Simulation summary

DFT (PBE) run on hcp Co in P63/mmc, +0.8% biaxial strain in the (0001) plane finished: unit cell dimension a = 2.511 angstrom, unit cell dimension c = 4.014 angstrom, ρ = 8.927 g/cc, average nearest-neighbor distance ⟨d_NN⟩ = 2.476 angstrom, shortest Co nearest-neighbour distance = 2.476 angstrom, longest Co bond length in the first coordination shell = 2.511 angstrom [measured: unstrained Co (hcp, P63/mmc): a = 2.507, c = 4.072 Å (298 K), density = 8.8 g/cm³ (298 K)]
DFT (PBEsol) run on In2GeSiO7 in Cm, -1% biaxial strain in the (001) plane finished: unit cell dimension a = 6.454 angstrom, b-axis lattice constant = 8.715 angstrom, unit cell dimension c = 4.911 angstrom, ρ = 5.417 g/cc, average nearest-neighbor distance ⟨d_NN⟩ = 1.772 angstrom, shortest In nearest-neighbour distance = 2.076 angstrom
PBE+D3(BJ) run on monoclinic SnTiSe4 in #10, pressurized to 4 GPa finished: unit cell dimension a = 5.548 angstrom, b-axis lattice constant = 3.586 angstrom, unit cell dimension c = 6.500 angstrom, ρ = 6.195 g/cc, average nearest-neighbor distance ⟨d_NN⟩ = 2.569 angstrom
r2SCAN meta-GGA run on tetragonal TaScPb2O6 in #123 finished: unit cell dimension a = 4.056 angstrom, unit cell dimension c = 8.197 angstrom, ρ = 9.065 g/cc, average nearest-neighbor distance ⟨d_NN⟩ = 2.145 angstrom, shortest Pb nearest-neighbour distance = 2.713 angstrom, longest Pb bond length in the first coordination shell = 3.064 angstrom
PBE+D3(BJ) run on trigonal ReMoS3Se in #156, +3% equibiaxial strain in (0001) finished: unit cell dimension a = 3.229 angstrom, unit cell dimension c = 12.06 angstrom, ρ = 6.976 g/cc, average nearest-neighbor distance ⟨d_NN⟩ = 2.427 angstrom, shortest Re nearest-neighbour distance = 2.371 angstrom, longest Re bond length in the first coordination shell = 2.563 angstrom
r2SCAN meta-GGA run on monoclinic Lu2La2N3F3 in #6, +1% equibiaxial strain in (001) finished: unit cell dimension a = 6.115 angstrom, b-axis lattice constant = 3.744 angstrom, unit cell dimension c = 6.956 angstrom, ρ = 7.584 g/cc, average nearest-neighbor distance ⟨d_NN⟩ = 2.312 angstrom, shortest La nearest-neighbour distance = 2.314 angstrom
DFT (PBEsol) run on anatase-type ZrO2, ε_[001] = +1.5%, uniaxial finished: unit cell dimension a = 3.981 angstrom, unit cell dimension c = 10.82 angstrom, ρ = 4.772 g/cc, average nearest-neighbor distance ⟨d_NN⟩ = 2.064 angstrom, shortest Zr nearest-neighbour distance = 2.064 angstrom, longest Zr bond length in the first coordination shell = 2.161 angstrom [measured: unstrained ZrO2 (phase not stated): density = 5850 kg/m³]
DFT (PBE) run on tetragonal PbAgKN2 in #115 (remark: doubtful) finished: unit cell dimension a = 4.298 angstrom, unit cell dimension c = 6.309 angstrom
DFT (PBEsol) run on rhombohedral In2Pd3PCl in #160 finished: unit cell dimension a = 5.711 angstrom, unit cell dimension c = 13.83 angstrom, ρ = 7.850 g/cc, average nearest-neighbor distance ⟨d_NN⟩ = 2.442 angstrom, shortest Pd nearest-neighbour distance = 2.262 angstrom, longest Pd bond length in the first coordination shell = 2.871 angstrom
DFT (PBEsol) run on orthorhombic NbTiSi4 in #22, +0.5% equibiaxial strain in (100) finished: unit cell dimension a = 4.769 angstrom, b-axis lattice constant = 8.285 angstrom, unit cell dimension c = 8.627 angstrom, ρ = 4.932 g/cc, average nearest-neighbor distance ⟨d_NN⟩ = 2.544 angstrom, shortest Nb nearest-neighbour distance = 2.585 angstrom
DFT (PBE) run on AlB2-type TaB2 in P6/mmm, at 2 GPa finished: unit cell dimension a = 3.090 angstrom, unit cell dimension c = 3.319 angstrom, ρ = 12.26 g/cc, average nearest-neighbor distance ⟨d_NN⟩ = 2.001 angstrom, shortest Ta nearest-neighbour distance = 2.436 angstrom, longest Ta bond length in the first coordination shell = 2.436 angstrom [measured: TaB2 (AlB2 type, P6/mmm) at ambient pressure: density = 12.6 g/cm³ (X-ray); TaB2 (hexagonal, P6/mmm) at ambient pressure: a = 3.088, c = 3.226 Å]
DFT (PBEsol) run on cubic BiFePb2O6 in #225, pressurized to 7.5 GPa (remark: not the ground state) finished: unit cell dimension a = 8.000 angstrom, ρ = 10.06 g/cc, average nearest-neighbor distance ⟨d_NN⟩ = 2.069 angstrom, shortest Bi nearest-neighbour distance = 2.163 angstrom, longest Bi bond length in the first coordination shell = 2.163 angstrom, relative volume variation = -4.941 %
rev-vdW-DF2 run on trigonal Sn2WNbSe8 in #156, pressurized to 6 GPa finished: unit cell dimension a = 3.492 angstrom, unit cell dimension c = 23.75 angstrom, ρ = 7.587 g/cc, average nearest-neighbor distance ⟨d_NN⟩ = 2.641 angstrom
DFT (PBE) run on CdZn5O6 in P3m1 finished: unit cell dimension a = 3.323 angstrom, unit cell dimension c = 16.32 angstrom, ρ = 5.696 g/cc, average nearest-neighbor distance ⟨d_NN⟩ = 2.008 angstrom
DFT-LDA run on tetragonal Zr3HfO8 in #115 finished: unit cell dimension a = 3.552 angstrom, unit cell dimension c = 10.22 angstrom, ρ = 7.472 g/cc, average nearest-neighbor distance ⟨d_NN⟩ = 2.065 angstrom
DFT-LDA run on tetragonal NbAlSr2O6 in #123, +0.8% equibiaxial strain in (001) finished: unit cell dimension a = 3.920 angstrom, unit cell dimension c = 7.659 angstrom, ρ = 5.519 g/cc, average nearest-neighbor distance ⟨d_NN⟩ = 2.060 angstrom, shortest Nb nearest-neighbour distance = 1.934 angstrom, longest Nb bond length in the first coordination shell = 1.960 angstrom
DFT (PBEsol) run on NaMo6Se8 in R-3, -1.2% biaxial strain in the (0001) plane finished: unit cell dimension a = 9.361 angstrom, unit cell dimension c = 11.80 angstrom, ρ = 6.848 g/cc, average nearest-neighbor distance ⟨d_NN⟩ = 2.537 angstrom, shortest Mo nearest-neighbour distance = 2.505 angstrom, longest Mo bond length in the first coordination shell = 2.752 angstrom [measured: unstrained NaMo6Se8 (R-3): a = 9.572, c = 11.716 Å (300 K, diffraction)]
PBE+U run on orthorhombic GeMnAlO4 in #62 finished: unit cell dimension a = 9.744 angstrom, b-axis lattice constant = 6.223 angstrom, unit cell dimension c = 5.453 angstrom
DFT (PBE) run on monoclinic Ta2ScLuSe8 in #8, +1.5% equibiaxial strain in (010) finished: unit cell dimension a = 19.59 angstrom, b-axis lattice constant = 4.975 angstrom, unit cell dimension c = 6.956 angstrom, ρ = 5.954 g/cc, average nearest-neighbor distance ⟨d_NN⟩ = 2.528 angstrom, shortest Se nearest-neighbour distance = 2.342 angstrom
DFT (PBEsol) run on AgSbSe2 in P3m1, at 2 GPa finished: unit cell dimension a = 4.628 angstrom, unit cell dimension c = 5.945 angstrom, ρ = 5.837 g/cc, average nearest-neighbor distance ⟨d_NN⟩ = 2.585 angstrom, shortest Ag nearest-neighbour distance = 2.624 angstrom, longest Ag bond length in the first coordination shell = 2.699 angstrom [measured: AgSbSe2 (halite, Fm-3m) at ambient pressure: density = 6.6 g/cm³]
DFT-LDA run on Cd6S3SeTe2 in P3m1 finished: unit cell dimension a = 4.256 angstrom, unit cell dimension c = 20.94 angstrom, ρ = 5.585 g/cc, average nearest-neighbor distance ⟨d_NN⟩ = 2.561 angstrom, shortest Se nearest-neighbour distance = 2.590 angstrom, longest Se bond length in the first coordination shell = 2.605 angstrom
PBE+U run on Be2V2GeO7 in P-421m finished: unit cell dimension a = 7.383 angstrom, unit cell dimension c = 4.719 angstrom
DFT (PBEsol) run on monoclinic Zn2Mg2SeTe3 in #6, +1% equibiaxial strain in (001) finished: unit cell dimension a = 7.543 angstrom, b-axis lattice constant = 4.369 angstrom, unit cell dimension c = 7.546 angstrom, ρ = 4.537 g/cc, average nearest-neighbor distance ⟨d_NN⟩ = 2.614 angstrom, shortest Se nearest-neighbour distance = 2.533 angstrom
PBE+D3(BJ) run on orthorhombic ReMo3S8 in #25, ε_[100] = +1.5%, uniaxial finished: unit cell dimension a = 3.179 angstrom, b-axis lattice constant = 11.99 angstrom, unit cell dimension c = 5.431 angstrom, ρ = 5.857 g/cc, average nearest-neighbor distance ⟨d_NN⟩ = 2.391 angstrom, shortest Mo nearest-neighbour distance = 2.396 angstrom
DFT (PBEsol) run on orthorhombic NbZrSi2 in #47 finished: unit cell dimension a = 3.705 angstrom, b-axis lattice constant = 3.808 angstrom, unit cell dimension c = 4.662 angstrom, ρ = 6.066 g/cc, average nearest-neighbor distance ⟨d_NN⟩ = 2.657 angstrom, shortest Zr nearest-neighbour distance = 2.657 angstrom
DFT (PBEsol) run on InGaN2 in P3m1, -3% uniaxial strain along [11-20] finished: unit cell dimension a = 3.356 angstrom, unit cell dimension c = 5.531 angstrom, ρ = 6.682 g/cc, average nearest-neighbor distance ⟨d_NN⟩ = 1.983 angstrom, shortest In nearest-neighbour distance = 2.094 angstrom, longest In bond length in the first coordination shell = 2.166 angstrom
PBE+D3(BJ) run on rhombohedral BiSbTe3 in #166, ε_[1-100] = +3%, uniaxial finished: unit cell dimension a = 4.420 angstrom, unit cell dimension c = 59.33 angstrom, ρ = 7.216 g/cc, average nearest-neighbor distance ⟨d_NN⟩ = 3.075 angstrom, shortest Sb nearest-neighbour distance = 3.020 angstrom, longest Sb bond length in the first coordination shell = 3.178 angstrom
r2SCAN meta-GGA run on monoclinic PtMoTi2Si4 in #6 finished: unit cell dimension a = 4.820 angstrom, b-axis lattice constant = 3.739 angstrom, unit cell dimension c = 6.484 angstrom, ρ = 7.099 g/cc, average nearest-neighbor distance ⟨d_NN⟩ = 2.442 angstrom, cell angle beta (conventional cell) = 92.48 deg
DFT (PBEsol) run on tetragonal Ni3La4O10 in #139, ε_[001] = +1%, uniaxial finished: unit cell dimension a = 3.788 angstrom, unit cell dimension c = 27.71 angstrom, ρ = 7.449 g/cc, average nearest-neighbor distance ⟨d_NN⟩ = 2.069 angstrom, shortest O nearest-neighbour distance = 1.894 angstrom, longest O bond length in the first coordination shell = 2.106 angstrom [measured: unstrained Ni3La4O10 (Fmmm): density = 7.16 g/cm³ (powder, 298 K, from literature cell parameters, X-ray density); unstrained Ni3La4O10 (I4/mmm): a = 3.843, c = 27.942 Å (single crystal, 301.15 K, single-crystal X-ray diffraction)]
DFT (PBEsol) run on lonsdaleite Ge finished: unit cell dimension a = 4.006 angstrom, unit cell dimension c = 6.606 angstrom, ρ = 5.254 g/cc, average nearest-neighbor distance ⟨d_NN⟩ = 2.458 angstrom, shortest Ge nearest-neighbour distance = 2.458 angstrom, longest Ge bond length in the first coordination shell = 2.473 angstrom [measured: Ge (Fd-3m): density = 5.36 g/cm³ (298 K); Ge (P63/mmc): a = 3.986, c = 6.577 Å (nanostructure, synchrotron X-ray diffraction)]
DFT (PBEsol) run on SbVSe4, two-dimensional crystal, in-plane uniaxial ε = -1.6%, ⊥ shortest lattice translation finished: unit cell dimension a = 3.569 angstrom, b-axis lattice constant = 6.521 angstrom, average nearest-neighbor distance ⟨d_NN⟩ = 2.513 angstrom, distance between the outermost atomic planes = 3.088 angstrom, shortest Sb nearest-neighbour distance = 2.701 angstrom, longest Sb bond length in the first coordination shell = 2.723 angstrom
DFT (PBEsol) run on rhodochrosite (MnCO3), ε_[11-20] = +1%, uniaxial finished: unit cell dimension a = 4.746 angstrom, unit cell dimension c = 15.34 angstrom, ρ = 3.803 g/cc, average nearest-neighbor distance ⟨d_NN⟩ = 1.467 angstrom, shortest Mn nearest-neighbour distance = 2.161 angstrom, longest Mn bond length in the first coordination shell = 2.179 angstrom [measured: unstrained MnCO3 (R-3c): a = 4.775, c = 15.648 Å (single crystal, single-crystal X-ray diffraction); unstrained MnCO3 (rhodochrosite, R-3c): density = 3.7 g/cm³ (at STP)]